scheelite-type barium molybdate(VI) (space group No. 88) by LDA → computed largest eigenvalue gap in the neighborhood of the Fermi level 3.880 eV, computed E_LUMO − E_HOMO 3.880 eV; vs experiment: band gap 4.43 eV (Urbach fit of absorption edge)
tetragonal spinel CuRh2O4, O-site S, sublattice concentration 1/16 by LDA → mean density of states in a window of roughly ±0.4 eV centred on EF 0.866 states/eV per atom, M_tot per cell 0.002 μ_B, highest spin moment of any atom 0.001 μ_B
trigonal YAlSi2 (yttrium aluminum silicide) (space group No. 164), neutral Si vacancy (3-fold site), pure-element reservoirs, 32-atom supercell by PBEsol (remark: doubtful) → ΔEf 0.08 eV
rhombohedral Ba-Pd-Bi compound BaPd2Bi3 (space group No. 166) by r²SCAN → mean density of states in a window of roughly ±0.4 eV centred on EF 0.364 states/eV per atom
orthorhombic GaAlBAs3 (space group No. 44) by HSE06 → computed bandgap energy 1.42 eV
tetragonal TlCdF2Cl (space group No. 99), neutral H in an interstitial position, pure-element reservoirs, 30-atom supercell by PET-OMat-S (machine-learned potential) (remark: doubtful: it includes the strain energy of another functional's geometry) → ΔEf 1.03 eV
tetragonal Mn-Co-Al compound MnCo5Al4 (space group No. 123), neutral Co vacancy (site 1 of 3), 40-site supercell by r²SCAN → avg. 1NN radial relaxation around the defect (+ outward, − inward) -0.023 Å, maximum host-atom displacement Δr_max 0.030 Å
monoclinic ordered In0.375Ga0.125Al0.5Sb (space group No. 6), neutral In vacancy (site 3 of 3), 32-site supercell by HSE06 → computed largest eigenvalue gap in the neighborhood of the Fermi level 0.612 eV, computed E_LUMO − E_HOMO 0.000 eV
(110)-oriented tetragonal Fe-Co-Pd compound FeCoPd4 surface (space group No. 123), 7.6-Å-thick slab by r²SCAN → computed bandgap energy 0.00 eV
Cr3Si-type Mo3Al, Mo-site Pd, sublattice concentration 1/24 by PET-OMAD-S (machine-learned potential) → substitution energy E_sub 0.72 eV
SrMg2PtSi (space group I4mm), (100) surface, 4.4 Å film by SCAN+rVV10 → E_vac − EF 2.52 eV
tetragonal La2Mn3ZnGe4 (lanthanum manganese zinc germanide) (space group No. 115), neutral Ge vacancy (next to 1 Ge and 4 Mn), 30-site supercell by r²SCAN → mean density of states in a window of roughly ±0.4 eV centred on EF 0.440 states/eV per atom, near-EF spin polarization -34.28 %, M_tot per cell 36.2 μ_B, highest spin moment of any atom 4.123 μ_B
rhombohedral La-Ir-Co compound La6IrCo (space group No. 148) by vdW-DF-C09 → mean density of states in a window of roughly ±0.2 eV centred on EF 1.084 states/eV per atom
WMo3Se2Te6 (space group Cm), neutral Se-on-Te antisite (site 4 of 6), 24-atom cell by CAM-B3LYP+SOC (remark: doubtful: the k-mesh, or the interpolation on it, may be too coarse) → computed largest eigenvalue gap in the neighborhood of the Fermi level 1.963 eV, computed E_LUMO − E_HOMO 1.963 eV
orthorhombic SbVO4 (space group No. 36) by MS0 → average volume per atom 12.6 A^3/atom
tetragonal Nb2TiMoC4 (niobium titanium molybdenum carbide) (space group No. 119), Mo-site Fe, sublattice concentration 1/4 by OFR2 → mean density of states in a window of roughly ±0.4 eV centred on EF 0.437 states/eV per atom, near-EF spin polarization -2.28 %, M_tot per cell 3.857 μ_B, highest spin moment of any atom 2.964 μ_B
(11-20)-oriented trigonal Co-Cu-Al compound CoCu3Al6 surface (space group No. 156), 4.1-Å-thick slab by HSE06 → computed bandgap energy 0.00 eV
monoclinic HfGe2Si3N8 (space group No. 12), neutral Ge-on-Si antisite defect (4-fold site), pure-element reservoirs, 56-atom supercell by r²SCAN+SOC (remark: doubtful: the cell isn't fully relaxed) → ΔEf 1.96 eV
(110)-oriented tetragonal ordered MgIn0.8Al0.2 surface (space group No. 123), 6.8-Å-thick slab by MS-PBEl (remark: doubtful: it includes the strain energy of another functional's geometry) → E_surf 0.65 J m-2
(10-10)-oriented hexagonal Hf-Zr compound Hf2Zr7 surface (space group No. 189), 14.9-Å-thick slab by PBEsol → computed bandgap energy 0.00 eV
orthorhombic Ca2LaTaN4 (calcium lanthanum tantalum nitride) (space group No. 31), neutral Ta vacancy, 32-site supercell by r²SCAN (remark: doubtful) → computed largest eigenvalue gap in the neighborhood of the Fermi level 1.406 eV
orthorhombic copper germanium selenide, Se-site Sb (next to 3 Cu and 1 Ge), sublattice concentration 1/15 by vdW-DF2 → mean density of states in a window of roughly ±0.4 eV centred on EF 0.264 states/eV per atom
In4P3Sb (space group Pmm2), neutral Sb vacancy, 32-atom cell by r²SCAN+D3(BJ)-ATM (remark: doubtful: the result may have an error that comes from the set-up or the analysis) → highest spin moment of any atom 0.071 μ_B
orthorhombic Ca2Mn2CuNiAs4 (space group No. 24) by N12 → mean density of states in a window of roughly ±0.4 eV centred on EF 0.702 states/eV per atom, near-EF spin polarization -32.00 %, highest spin moment of any atom 3.280 μ_B
triclinic ordered WTe0.75Se2.25 (space group No. 1) by PET-OMAD-S (machine-learned potential) (remark: doubtful: it includes the strain energy of another functional's geometry) → E_form -0.21 eV per atom
Nb5Mo (space group P4/mmm) by PBEsol (remark: without LO-TO splitting) → highest Γ-point phonon frequency 239 cm⁻¹
Ni5GeAs2, (001)-cut slab, ~11 Å thick, indexed on the ordered crystal's axes, outermost As replaced by P by HSE12s+SOC → E_vac − EF 5.51 eV
orthorhombic La-Zn-Ga-Al compound LaZn2GaAl (space group No. 44) by r²SCAN → mean density of states in a window of roughly ±0.2 eV centred on EF 0.273 states/eV per atom
monoclinic Hf-Zn-Al-Ga compound HfZn3Al2Ga (space group No. 12) by HSE06 → bulk modulus B0 83 GPa
monoclinic Ba-Cu-Au-Zn compound Ba4CuAu2Zn (space group No. 8) by PBEsol → E_form -0.37 eV per atom
tetragonal CdSn4Se5 (cadmium tin selenide) (space group No. 139) by PBEsol (remark: without LO-TO splitting) → highest Γ-point phonon frequency 158 cm⁻¹
gamma2-Mn5Al8 (space group R3m), Si substituting for Mn (next to 6 Al and 6 Mn), 1 in 10 by HSE06 → substitution energy E_sub -0.08 eV